DFT results

With r²SCAN+D3(BJ), we obtain for monoclinic C7H4Cl2O (P21) a mean atomic volume of 12 Å^3/atom. Experiment gives it a volume of 12.56 Å³/atom (120 K, diffraction).
With PBEsol, we obtain for tetragonal ZnMgCs2P2 (P-4m2) a mean atomic volume of 27 Å^3/atom.
Calculations on tetragonal Cu3Ag5 (I4mm) (under uniaxial strain of -2% in the [100] direction) with r2SCAN yield a mean atomic volume of 15 Å^3/atom.
Calculations on tetragonal Zn4Au5Si (P4/mmm) with r2SCAN yield a mean atomic volume of 16 Å^3/atom.
With MACE-MPA-0 (machine-learned potential), we obtain for tetragonal Ni3Mn2 (I4/mmm) (remark: not the ground state; doubtful: it relaxed to a cell whose proportions differ from the given one's by over 8%) a mean atomic volume of 12 Å^3/atom.
Calculations on AuCuIn (P-6m2) with r2SCAN yield a mean atomic volume of 17 Å^3/atom.
With PET-OMat-S (machine-learned potential), we obtain for tetragonal Ni4Pt4Fe (I4/mmm) a mean atomic volume of 13 Å^3/atom.
Calculations on rock-salt cadmium(II) telluride (Fm-3m) (under biaxial strain of -1.5% in the (110) plane) with HSE06 yield a mean atomic volume of 28 Å^3/atom. Measurements on unstrained CdTe (F-43m) find a volume of 34.01 Å³/atom (diffraction).
With PET-OMat-S (machine-learned potential), we obtain for orthorhombic Rh5CrV2 (Imm2) a mean atomic volume of 14 Å^3/atom.
With r2SCAN, we obtain for cubic silicon(IV) oxide (Ia-3d) (under biaxial strain of +0.75% in the (111) plane) a mean atomic volume of 17 Å^3/atom. In the lab, unstrained SiO2 (P3221) shows a volume of 12.55 Å³/atom (diffraction).
Calculations on Ta3B4 (Immm) (+2.4% biaxial strain in the (001) plane) with r2SCAN yield a mean atomic volume of 11 Å^3/atom. As measured, unstrained Ta3B4 (Immm) has a volume of 10.30 Å³/atom (diffraction).
With PBEsol, we obtain for monoclinic CmS2 (P21/m) (under uniaxial strain of -0.8% in the [001] direction) a mean atomic volume of 19 Å^3/atom.
Calculations on orthorhombic PdGe2 (Cmce) with r2SCAN yield a mean atomic volume of 17 Å^3/atom.
Calculations on rhombohedral IrAgCuBr6 (R3) (under biaxial strain of +1.2% in the (0001) plane) with r²SCAN+D3(BJ) yield a mean atomic volume of 25 Å^3/atom.
Calculations on monoclinic UBa2P2O10 (C2/m) (under biaxial strain of +1.5% in the (100) plane) with PBEsol yield a mean atomic volume of 16 Å^3/atom. When unstrained UBa2P2O10 (C2/m) is measured, the volume is 15.35 Å³/atom (293 K, diffraction).
Calculations on cubic perovskite sodium metaniobate with PET-OMat-S (machine-learned potential) yield a mean atomic volume of 13 Å^3/atom. As measured, it has a volume of 12.24 Å³/atom (diffraction).
Calculations on trigonal AgTiB (P-3m1) with MACE-MPA-0 (machine-learned potential) yield a mean atomic volume of 13 Å^3/atom.
Calculations on orthorhombic Sn2CoZr4Hf2 (Amm2) with r2SCAN yield a mean atomic volume of 21 Å^3/atom.
With r2SCAN, we obtain for monoclinic SnNb2O6 (C2/c) a mean atomic volume of 13 Å^3/atom. When it is measured, the volume is 12.87 Å³/atom (diffraction).
With SevenNet-0 (machine-learned potential), we obtain for tetragonal yttrium orthotantalate (P-4m2) a mean atomic volume of 12 Å^3/atom. Measurements on YTaO4 (P2/c) find a volume of 12.22 Å³/atom (diffraction).
Calculations on Mo8Al (C2/m) with SevenNet-0 (machine-learned potential) yield a mean atomic volume of 16 Å^3/atom.
With MS1, we obtain for tetragonal FeNi3 (I4/mmm) a mean atomic volume of 11 Å^3/atom. Experimentally, FeNi3 (Pm-3m) has a volume of 11.14 Å³/atom (diffraction).
Calculations on hexagonal Fe3UB2 (P6/mmm) (under biaxial strain of +1.5% in the (0001) plane) with PBEsol yield a mean atomic volume of 10 Å^3/atom. As measured, unstrained Fe3UB2 (P6/mmm) has a volume of 11.04 Å³/atom (diffraction).
Calculations on tetragonal sodium hexafluorotantalate (P42/mcm) with PET-MAD-S 1.6 (machine-learned potential) yield a mean atomic volume of 14 Å^3/atom.
With r2SCAN, we obtain for HfTi3Sn2 (P3m1) a mean atomic volume of 19 Å^3/atom.
With SevenNet-l3i5 (machine-learned potential), we obtain for CoPtAl2 (R3) a mean atomic volume of 13 Å^3/atom.
With PBEsol, we obtain for monoclinic Cu2USr2S5 (C2/m) (under uniaxial strain of +3% in the [001] direction) a mean atomic volume of 21 Å^3/atom.
Calculations on rhombohedral Cd3Mg2S3Se2 (R3m) with PBEsol yield a mean atomic volume of 25 Å^3/atom.
With HSE06, we obtain for Li5HF4 (R-3m) (+4.5% biaxial strain in the (0001) plane) a mean atomic volume of 9 Å^3/atom.
With PET-OMat-S (machine-learned potential), we obtain for cubic CuNi (Pm-3m) a mean atomic volume of 11 Å^3/atom.
Calculations on tetragonal Mn2CoMgB (P4/mmm) with BEEF-vdW yield a mean atomic volume of 13 Å^3/atom.
With PET-MAD-S 1.6 (machine-learned potential), we obtain for monoclinic Sc6BC (P2/m) (under biaxial strain of +1.6% in the (001) plane) a mean atomic volume of 21 Å^3/atom.